Simulation summary

Compound, Symmetry, System, observed, Theory, Volume [Å³ per atom]
Sc₂Co, No. 140, non-spin-polarized, Sc2Co (I4/mcm): volume 19.04 Å³/atom (diffraction), r²SCAN, 18.5